Calculated properties

1. HfPt₂SSe₅ in Cm, #8: OFR2 m_h* (harmonic average over directions) 1.062 m_0
2. W₃S₂Se₂Te₂ in P3m1, #156, ordered P3m1 structure with 8% unlike-atom pairs: evGW0@PBEsol calculated E_g 1.00 eV
3. YScInN₃ in Imm2, #44, uniaxial strain ∥ [001]: +1.5%: PBEsol CBM effective mass 0.38 m_0
4. α-quartz GeO₂ in P3₁21, #152: HSE06 volume 14.0 Å³/atom; vs expt.: volume 13.53 Å³/atom (diffraction)
5. CuZrF₆ in P3̄, #147: HSE06 net spin moment 0.12 μB per atom
6. Li₃ScAs₂ in P3̄m1, #164: HSE06 volume 15.9 Å³/atom
7. HfIrPd in Cmcm: PBEsol volume 16.6 Å³/atom
8. Fe₅PdNi₆ in Cmmm, #65, uniaxial strain ∥ [100]: -3%: r2SCAN average DOS within approximately ±0.4 eV of the Fermi level 0.648 states/eV per atom, spin polarization ratio near the Fermi energy -57.20 %, maximum site-projected spin moment 3.008 μB